DFT results

crystal  space group  theory  remark  bulk over shear modulus  longitudinal sound speed [km/s]  transverse sound speed [km/s]  mean sound speed [km/s]  Debye temperature [K]  minimum lattice thermal conductivity [W/(m K)]  expt.
tetragonal Ti<sub>2</sub>SiAsTe<sub>2</sub>  P-4m2, No. 115  r²SCAN+rVV10  metallic, and in good metals electrons carry most of the heat  1.47  4.09  2.44  2.70  292  0.66  -
orthorhombic Ag<sub>2</sub>CrTe<sub>4</sub>  Imma, No. 74  r²SCAN+rVV10  metallic, and in good metals electrons carry most of the heat  5.29  3.22  1.25  1.42  140  0.35  -
orthorhombic TaRhIrPt  Pmmm, No. 47  r²SCAN  metallic, and in good metals electrons carry most of the heat  1.86  5.33  2.98  3.32  401  1.0  -
triclinic Na<sub>5</sub>H<sub>7</sub>Se<sub>4</sub>O<sub>18</sub>  P-1, No. 2  r²SCAN  -  1.99  4.40  2.41  2.69  353  0.99  -
monoclinic C<sub>3</sub>H<sub>16</sub>N<sub>6</sub>O<sub>2</sub>S<sub>3</sub>  C2/c, No. 15  r²SCAN+rVV10  -  2.32  4.24  2.22  2.48  350  1.1  -
La2CoInSn  P4/mmm  r²SCAN  metallic, and in good metals electrons carry most of the heat  1.89  3.86  2.15  2.39  237  0.50  -
Sr3AuSn3  C2/m  r²SCAN  metallic, and in good metals electrons carry most of the heat  1.51  3.53  2.09  2.32  219  0.43  -
Tl2SnO3  Pnma  r²SCAN  -  1.87  2.91  1.63  1.81  208  0.51  -
tetragonal In<sub>14</sub>SnBi  P4/mmm, No. 123  r²SCAN  metallic, and in good metals electrons carry most of the heat  12.4  2.47  0.67  0.76  76  0.24  -
tetragonal Ba<sub>3</sub>LaMg<sub>4</sub>  P4/mmm, No. 123  r²SCAN  metallic, and in good metals electrons carry most of the heat  1.51  3.26  1.94  2.14  188  0.34  -
monoclinic C<sub>11</sub>H<sub>4</sub>O<sub>3</sub>S<sub>2</sub>  P2<sub>1</sub>, No. 4  r²SCAN+rVV10  -  1.78  3.80  2.15  2.39  314  0.88  -
monoclinic Bi<sub>3</sub>AsSe<sub>3</sub>  P2<sub>1</sub>/m, No. 11  r²SCAN+rVV10  -  1.89  2.60  1.45  1.61  155  0.32  -
C7H4AgNO2S2  P21/c  r²SCAN+rVV10  -  2.81  3.19  1.57  1.76  230  0.68  -
orthorhombic Sc<sub>5</sub>Nb  Cmmm, No. 65  r²SCAN  metallic, and in good metals electrons carry most of the heat  2.33  5.18  2.71  3.03  316  0.72  -
tetragonal TaNb<sub>4</sub>Mn<sub>5</sub>  P4/mmm, No. 123  r²SCAN  metallic, and in good metals electrons carry most of the heat  2.14  6.29  3.38  3.77  464  1.2  -
Ba8AuO2  C2/m  r²SCAN+rVV10  metallic, and in good metals electrons carry most of the heat  2.13  2.03  1.09  1.22  98  0.17  -
orthorhombic Sc<sub>3</sub>RuB<sub>7</sub>  Cmcm, No. 63  r²SCAN  metallic, and in good metals electrons carry most of the heat  1.10  9.88  6.34  6.96  957  2.7  -
orthorhombic SrMgCuGa<sub>2</sub>  Imm2, No. 44  r²SCAN  metallic, and in good metals electrons carry most of the heat  1.74  4.46  2.55  2.83  306  0.70  -
tetragonal Sc<sub>2</sub>MnPt<sub>3</sub>Si<sub>4</sub>  P-4m2, No. 115  r²SCAN  metallic, and in good metals electrons carry most of the heat  2.60  5.17  2.61  2.92  345  0.91  -
half-Heusler TaFeSb  -  r²SCAN  -  1.92  5.28  2.93  3.26  376  0.93  mean speed of sound = 2.907 km/s (polycrystal, 300 K, ultrasonic pulse-echo)
Rh4Ir5  I4/mmm  r²SCAN  metallic, and in good metals electrons carry most of the heat  1.63  5.79  3.36  3.73  461  1.2  -
rhombohedral PdTe  R3m, No. 160  r²SCAN  metallic, and in good metals electrons carry most of the heat  2.86  3.90  1.90  2.14  225  0.53  PdTe (NiAs-type hexagonal, P63/mmc): Debye temperature = 213 K (single crystal, calorimetric, low-temperature specific heat)
Gd2HfO5  Pnma  r²SCAN  -  2.03  5.15  2.81  3.13  381  1.0  -
monoclinic Ba<sub>2</sub>Gd(BO<sub>3</sub>)<sub>2</sub>Cl  P2<sub>1</sub>/m, No. 11  r²SCAN  -  2.47  4.81  2.46  2.76  324  0.84  -